Computed values

compound	space group	system	observed	method	remark	result
TaCoTe₂	P2₁/c, No. 14	P = 6 GPa	TaCoTe2 (P21/c): a = 8.152, b = 6.265, c = 7.795 Å (298 K, powder X-ray diffraction, on the paper's own axes)	rev-vdW-DF2	-	a-axis lattice constant 7.837 Å; b lattice parameter 6.106 Å; unit cell dimension c 7.612 Å; density 10.16 g cm⁻³; mean nearest-neighbour (NN) spacing 2.518 Å
WMo₂Ni₂	I4mm, No. 107	-	-	PET-OMat-S (machine-learned potential)	-	formation energy from the elements 0.0 eV per atom
Mg₂GeSn₃O₆	Cm, No. 8	-	-	MGGAC	-	electron effective mass 0.78 m_0
ordered InTe₀.₅Se₀.₅	P6₃mc, No. 186	-	-	rev-vdW-DF2	-	elastic stiffness constant C44 7.50 GPa; Hill-averaged Poisson ratio 0.275
La₂Mn₃ZnSi₄	P4̄m2, No. 115	-	-	BEEF-vdW	-	DOS within ~0.2 eV of EF 0.672 states/eV per atom; spin polarization near the Fermi level -30.73 %; maximum local spin moment 2.993 μB
MnFe2In	P4/mmm	-	-	HISS	doubtful: it relaxed to a cell whose proportions differ from the given one's by over 8%	total magnetic moment per atom 2.5 μB/atom
UFeSn	P6̄2m, No. 189	-	-	PBEsol	doubtful	total magnetic moment per atom 0.4 μB/atom
TaW₂Al₅	P4/mmm, No. 123	-	-	PBEsol	-	atomic volume 15 A^3/atom
Fe₃Ir	P4/mmm, No. 123	+3.6% biaxial strain in (001), no Poisson relaxation	-	TM	-	total magnetic moment per atom 2.3 μB/atom
PtPd₄Cu₃	Pmmm, No. 47	-	-	PET-OMAD-S (machine-learned potential)	-	formation energy from the elements -0.1 eV per atom
MnAuZn₆	P4/mmm, No. 123	moments aligned ferromagnetically	-	PBEsol	-	atomic volume 14 A^3/atom
C₄H₄O₂	P2₁, No. 4	P = 1.5 GPa	C4H4O2 (P21) at ambient pressure: volume 10.46 Å³/atom (154 K, diffraction)	r²SCAN+D3(BJ)	-	atomic volume 9 A^3/atom
HfZrSnSe6	R-3	R-3 order with 100% unlike pairs	-	HSE06+D3	-	energy per atom referenced to the R3 atomic arrangement 0.068 meV per atom
BaPt₄Ag	F4̄3m, No. 216	-	-	PBEsol	-	DOS within ~0.2 eV of EF 0.538 states/eV per atom; G_Hill 48.39 GPa; Hill-averaged Young's modulus 131.1 GPa; elastic stiffness constant C11 205.9 GPa; elastic stiffness constant C12 123.4 GPa; elastic stiffness constant C44 53.84 GPa
InB₄P₄Sb	R3m, No. 160	-	-	LAK	-	calculated band gap Eg 0.0 eV
ScRuCuSn	F-43m	-	-	PET-OMat-S (machine-learned potential)	-	G_Hill 27.09 GPa; Hill-averaged Young's modulus 76.00 GPa; elastic stiffness constant C11 139.0 GPa; elastic stiffness constant C12 126.0 GPa; elastic stiffness constant C44 62.44 GPa; Hill-averaged Poisson ratio 0.403
Kr	P63/mmc	-	Kr (solid, Fm-3m): electron mass 0.5 m_e (from Wannier series of methyl iodide impurity, impurity absorption spectra)	rVV10	-	electron effective mass 0.43 m_0
W₂InC	P6₃/mmc, No. 194	-	-	r2SCAN	-	DOS within ~0.2 eV of EF 0.614 states/eV per atom
CsRbK₂Ca₄As₄	I4mm, No. 107	-	-	SevenNet-l3i5 (machine-learned potential)	-	bulk modulus K 18 GPa
Cd2SeTe	P3m1	+1.5% shear strain between [0001] and [11-20]	-	Stillinger-Weber (force field)	-	strain energy 0.489 meV per atom; shearing stress (τ) 0.336 GPa
Ta₄CoNi	Cmme, No. 67	-	-	HSE06	-	DOS within ~0.4 eV of EF 0.615 states/eV per atom
MnFe₃PtNi₃	Imm2, No. 44	+0.5% (001) biaxial strain	-	r2SCAN	-	atomic volume 12 A^3/atom
Pt₅Sn₂	P4/mmm, No. 123	-	-	SG4	-	softest optical mode frequency at q = 0 (negative if unstable) 71.58 1/cm
Ba₂SrZr₂TiO₉	P3̄m1, No. 164	-	-	HSE06	-	calculated Eg^dir 4.377 eV; directionally averaged hole effective mass (harmonic mean) 1.183 m_0